DFT-r2SCAN predicts that NbWGe2Si2 [C2/m] (+1.6% biaxial strain parallel to (001)) has an average volume per atom of 15 Å3/atom.

MVS gives Cr8Ir [I4/mmm] ([001] axis strained by +3%, remaining dimensions unchanged) a density of electronic states g(E) within roughly 0.2 eV on either side of the Fermi level of 1.022 states/eV per atom.

MS2 predicts that D022 Pd3In (-1% biaxial strain parallel to (001)) has a density of electronic states g(E) within roughly 0.2 eV on either side of the Fermi level of 0.494 states/eV per atom and an average electron speed at the Fermi level of 5.459 10⁵ m/s.

DFT-PBEsol predicts that Rb2K2Cd2SnSi [Amm2] has a formation enthalpy of -0.1 eV per atom.

DFT-PBEsol gives Pt7Pd2 [P-62m] a formation enthalpy of 0.1 eV per atom.

WC predicts that CrMnPt4Al2 [P4/mmm] (remark: not the ground state) has a formation enthalpy of -0.6 eV per atom.

CHGNet 0.3.0 (machine-learned potential) gives RbCdCl2Br [P4/mmm] (under uniaxial strain of +1% in the [001] direction) an elastic strain energy of 0.292 meV atom⁻¹ and a σ (uniaxial, tension positive) of 0.279 GPa.

WC predicts that Ni2CuAl3 [P3m1] (using the Ni2AgAl3 cell parameters) has a density of electronic states g(E) within roughly 0.2 eV on either side of the Fermi level of 0.481 states/eV per atom.

DFT-PBEsol gives LaSn2BiO6 [R-3] (under uniaxial strain of +0.5% in the [11-20] direction) an average volume per atom of 16 Å3/atom.

DFT (LDA) gives YNi4B [P6/mmm] (under 5 GPa) a density of electronic states g(E) within roughly 0.4 eV on either side of the Fermi level of 0.555 states/eV per atom.

DFT-PBEsol predicts that K4CdAsP [R3m] has a mh* (harmonic average over directions) of 2.007 m0.

CHGNet 0.3.0 (machine-learned potential) predicts that NiVO4 [Imma] (+2.4% biaxial strain parallel to (001)) has an average volume per atom of 11 Å3/atom.

DFT-PBEsol gives Ce2O2S [P-3m1] (+1% biaxial strain in the (0001) plane) (remark: doubtful: the average over energy may be far from the value at the Fermi level itself, and can even change the other way) a near-EF spin polarization of 86.21 %.

DFT-PBEsol predicts that TaPd [P4/nmm] (under uniaxial strain of +2% in the [100] direction) has an average volume per atom of 16 Å3/atom.

r²SCAN+D3(BJ) gives GeAsSe [Pnna] (+2.25% biaxial strain in the (001) plane, other dimensions held) a ⟨dNN⟩ of 2.407 angstrom, a shortest Ge–X distance (X in the first shell) of 2.371 angstrom and a largest Ge–ligand distance in the first coordination shell of 2.502 angstrom.

evGW0@r²SCAN gives C5H5Br2N [Pca21] (at 6 GPa) a calculated lowest direct band-gap energy E_dir of 4.521 eV.

DFT-HSE06 predicts that UIr [P21/c] (under uniaxial strain of +1.5% in the [010] direction) has a calculated band gap of 0.0 eV. Experiment gives unstrained UIr (P21/c) a band gap of 0 eV (a metal, no gap).

SevenNet-0 (machine-learned potential) predicts that CaLaNi4As4 [P4/mmm] (remark: without LO-TO splitting) has an ω_max(Γ) of 228 cm⁻¹.

DFT-r2SCAN predicts that ZrPd8 [I4/mmm] has a density of electronic states g(E) within roughly 0.2 eV on either side of the Fermi level of 0.884 states/eV per atom.

SevenNet-0 (machine-learned potential) gives TlRhCrO6 [P312] an average volume per atom of 12 Å3/atom.

SOGGA gives MoMn3S4 [P-43m] (remark: doubtful) a density of electronic states g(E) within roughly 0.2 eV on either side of the Fermi level of 0.593 states/eV per atom, a near-EF spin polarization of 88.24 % and a maximum local spin moment of 3.093 Bohr magnetons.

OFR2 predicts that orthorhombic Mo2C (+1% biaxial strain parallel to (100)) has a density of electronic states g(E) within roughly 0.4 eV on either side of the Fermi level of 0.568 states/eV per atom.

DFT-PBEsol gives AgZnNbO4 [I-4] (-1.5% biaxial strain in the (001) plane) an elastic strain energy of 0.854 meV atom⁻¹ and a half-trace of the in-plane stress tensor (compression negative) of -0.497 GPa.

DFT-PBEsol predicts that IrSi [P21/c] has an average volume per atom of 14 Å3/atom. Experiment gives IrSi (Pnma) a volume of 13.99 Å³/atom (diffraction).

DFT-PBEsol gives Sc2TiN3 [Cmmm] a K0 of 239 GPa.

PBEsol+D3 gives BAl3P3As [P3m1] an electron band mass of 0.21 m0.

DFT-r2SCAN gives Cu3PtZn [C2/c] a ρ of 11.80 g cm⁻³, a ⟨dNN⟩ of 2.582 angstrom, a unit-cell edge length a of 4.541 angstrom, a lattice parameter b of 13.11 angstrom, a c-axis lattice parameter of 4.555 angstrom and an interaxial angle β in the conventional cell of 110.5 deg.

DFT-PBEsol predicts that RhPtAl2 [Fm-3m] (using the RhNiAl2 cell parameters) has a density of electronic states g(E) within roughly 0.2 eV on either side of the Fermi level of 0.610 states/eV per atom, an average electron speed at the Fermi level of 4.927 10⁵ m/s, a single-crystal elastic constant C11 of 264.8 GPa, a single-crystal elastic constant C12 of 325.8 GPa and a single-crystal elastic constant C44 of 147.6 GPa.

r²SCAN+SOC predicts that LaZn4Ga2 [Cmmm] (remark: doubtful: it includes the strain energy of another functional's geometry) has a formation enthalpy of -0.4 eV per atom.

PBE0 predicts that LaScAl2O6 [P-3m1] (under uniaxial strain of +0.5% in the [11-20] direction) has a calculated lowest direct band-gap energy E_dir of 6.075 eV and a median photon energy of the optical transitions of 11.88 eV.

HSE06+D3(BJ) gives ZrTi2Se6 [P-31m] (using the ZrSn2Se6 cell parameters) a calculated lowest direct band-gap energy E_dir of 1.120 eV.

DFT-r2SCAN predicts that CsAgS3 [C2/c] (+2% biaxial strain parallel to (001), zero out-of-plane strain) has an elastic strain energy of 2.133 meV atom⁻¹ and a half-trace of the in-plane stress tensor (compression negative) of 0.652 GPa.